Computed values

Formula & Symmetry & Case & Theory & Remark & Result & experiment \\
\hline
orthorhombic Cd$_{3}$MnTe$_{4}$ & Pmm2 & - & DFT-PBEsol & - & calculated band gap 0.90 eV & - \\
monoclinic MgFe$_{3}$Si$_{2}$O$_{8}$ & C2/m & - & PBE+U & - & max. atomic spin moment m$_{s}$ 3.730 μ_B & - \\
ordered TiSe$_{0.25}$S$_{1.75}$ & - & atomically thin sheet, uniaxial ε = +1.5% along the shortest lattice translation & DFT-PBEsol & doubtful: the cells may differ in a second way, such as a distortion that only some of them made, so their differences needn't come from the stated change & avg. NN distance r$_{NN}$ 2.376 Å; minimum first-shell coordination distance d$_{min}$ of Se 2.467 Å; maximum first-shell Se–neighbour separation r$_{max}$ 2.599 Å; in-plane lateral strain -0.444 % & - \\
trigonal AlGa$_{2}$As$_{3}$ & P3m1 & - & GFN1-xTB (tight binding) & without LO-TO splitting & highest optical phonon frequency at Γ 327 cm^-1 & - \\
trigonal ordered In$_{0.5}$Ga$_{0.25}$Al$_{0.25}$N & P3m1 & (0001) plane strained biaxially by +1% & PET-MAD-S 1.6 (machine-learned potential) & - & mean atomic volume 13.4 Å³ per atom & - \\
monoclinic HfCo$_{2}$NiSi$_{4}$ & Pm & keeping the HfPt$_{2}$NiSi$_{4}$ lattice & DFT (r2SCAN) & - & avg. NN distance r$_{NN}$ 2.378 Å; mean distance d$_{avg}$ of the 10 nearest atoms from the Co site 2.715 Å & - \\
cubic Cr$_{2}$CoGa & Fm-3m & pressurized to 6 GPa & SevenNet-l3i5 (machine-learned potential) & - & mean atomic volume 12.0 Å³ per atom & - \\
trigonal SbGaSe$_{2}$Te & P3m1 & - & DFT (LDA) & - & mean atomic volume 24.8 Å³ per atom & - \\
B2 ScPt & Pm-3m & - & DFT-PBE & - & mean atomic volume 18.0 Å³ per atom & volume 17.45 Å³/atom (diffraction) \\
TaNbW2 & P2/m & -1.5% uniaxial strain along [010] & MACE-MPA-0 (machine-learned potential) & - & ΔE vs. the undeformed cell 2.877 meV/atom; applied uniaxial stress (σ > 0 for tension) -3.579 GPa & - \\
trigonal ordered In$_{0.5}$Al$_{0.5}$Sb & P3m1 & keeping the GaAlSb$_{2}$ lattice & DFT-PBEsol & - & lowest zone-center optical phonon frequency (negative if imaginary) 13.58 cm^-1 & - \\
monoclinic HfV$_{3}$O$_{8}$ & Pm & - & DFT-PBEsol & - & ρ 3.882 g/cc; avg. NN distance r$_{NN}$ 1.810 Å; unit-cell edge length a 5.859 Å; unit cell dimension b 3.781 Å; lattice parameter c 8.872 Å; β (conventional cell) 91.21 ° & - \\
orthorhombic Hf$_{2}$SiN$_{4}$ & Imma & - & PBE0@PBE & - & calculated band gap 2.89 eV & - \\
rhombohedral Cd$_{2}$PI & R3m & (0001) plane strained biaxially by -1% & PBE+D3 & doubtful: the gap is so narrow that the bands may be crossed or inverted & calculated band gap 0.03 eV & - \\
HfZrSeS$_{3}$O$_{2}$ & - & atomically thin sheet & HSEsol & - & calculated smallest valence-to-conduction band gap at the same k-point 2.306 eV & - \\
tetragonal LiCuCl$_{2}$ & P4/mmm & - & DFT-PBE & - & effective mass of electrons 0.30 m_0 & - \\